First-principles data

Calculations on VMn (Pm-3m) with DFT-PBE yield a cell volume per atom of 12 Å³/atom. Measurements on it find a volume of 12.19 Å³/atom (diffraction). With an optimally tuned hybrid with spin-orbit coupling, we obtain for AuCN (P6mm) a calculated energy gap of 1.9 eV. With DFT (r2SCAN), we obtain for Zn2Fe5P (I4/mcm, no. 140) a cell volume per atom of 12 Å³/atom. With DFT (r2SCAN), we obtain for SnLi2Na2O4 (Cmcm, no. 63) a calculated energy gap of 3.1 eV. With DFT (r2SCAN), we obtain for B2 LuIr (Pm-3m) a bulk modulus B0 of 160 GPa. Calculations on Ge2MoCl7 (P3, no. 143) with r2SCAN+D4 yield a formation energy per atom of -1.0 eV/atom. Calculations on Cs4TaS4I (Pmc21) with DFT (r2SCAN) yield a formation energy per atom of -1.6 eV/atom. With DFT (r2SCAN), we obtain for GaNi3Sc3Si2 (P-62m, no. 189) a formation energy per atom of -0.8 eV/atom.